PET-OMat-S+D3(BJ) (machine-learned potential) run on chalcopyrite BeSiN2, -1.2% uniaxial strain along [001] finished: volume = 8.3 Å³/atom; vs experiment: unstrained BeSiN2 (Pna21): volume = 8.36 Å³/atom (diffraction)
PBEsol run on TiZr2Hf3N6 (C2/m), +3.6% uniaxial strain along [001] finished: volume = 11.4 Å³/atom
PBEsol run on TiCrMoN3 (P3m1), at 6 GPa finished: volume = 9.0 Å³/atom
PBEsol run on ordered Si0.125Ge0.875 (P3m1), -3% uniaxial strain along [0001] finished: volume = 22.1 Å³/atom
PBE run on PbMg2N2 (P-3m1) finished: volume = 14.9 Å³/atom
rVV10 run on HfSe2 (P63/mmc) finished: volume = 25.8 Å³/atom
r²SCAN run on cuprite Cu2O finished: volume = 12.9 Å³/atom; vs experiment: volume = 12.96 Å³/atom (diffraction)
PBEsol run on Cu6Na3K3As4 (Cm) finished: volume = 21.6 Å³/atom
PBE run on Ta2NbWO8 (P-1) finished: volume = 11.7 Å³/atom
PET-OMat-S (machine-learned potential) run on t-Te (remark: doubtful: it relaxed to a cell whose proportions differ from the given one's by over 8%) finished: volume = 35.2 Å³/atom; vs experiment: volume = 33.99 Å³/atom (diffraction)
PBE+D3(BJ) run on CdSn5O6 (Pmm2) finished: volume = 17.1 Å³/atom
PBEsol run on Mo2CuCo (P3m1) finished: volume = 13.4 Å³/atom
r²SCAN run on ordered Ga0.5Al0.5As (P1), P1 order finished: volume = 22.8 Å³/atom
r²SCAN run on NaSbSe2 (R-3m) finished: volume = 25.8 Å³/atom
RPBE run on cubic ZrBaO3, +1.5% biaxial strain in the (001) plane finished: volume = 15.8 Å³/atom; vs experiment: unstrained ZrBaO3 (Pm-3m): volume = 14.73 Å³/atom (diffraction)
MACE-MPA-0 (machine-learned potential) run on SiO2 (C2) finished: volume = 17.5 Å³/atom; vs experiment: SiO2 (P3221): volume = 12.56 Å³/atom (298 K, diffraction)